{"formula": "enargite-type Cu₃PSe₄", "case": "+1% [100] uniaxial strain", "xc": "DFT-HSE06", "remark": "doubtful: the result may owe much to the strain of another method's geometry", "theoretical band gap [eV]": 1.12, "measured": "unstrained Cu3PSe4 (Pmn21): band gap 1.35 eV (optical band gap)"}
{"formula": "Ga₂MgTe₄", "sg": "I422", "xc": "DFT-PBEsol", "lowest optical phonon at the zone centre (negative if imaginary) [cm⁻¹]": -93.26, "reflectance at 589 nm [%]": 46.11, "refractive index at 589 nm": 4.453, "extinction coefficient at 589 nm": 1.822, "refractive index at 193 nm": 1.211, "extinction coefficient at 193 nm": 2.291}
{"formula": "ScTiMn2Cu8Ga4", "sg": "I4/mmm", "xc": "DFT-r2SCAN", "formation energy [eV per atom]": -0.23}
{"formula": "ordered AlAs₀.₈₇₅Sb₀.₁₂₅", "sg": "R3", "xc": "DFT (LDA)", "volume [Å³ per atom]": 21.2}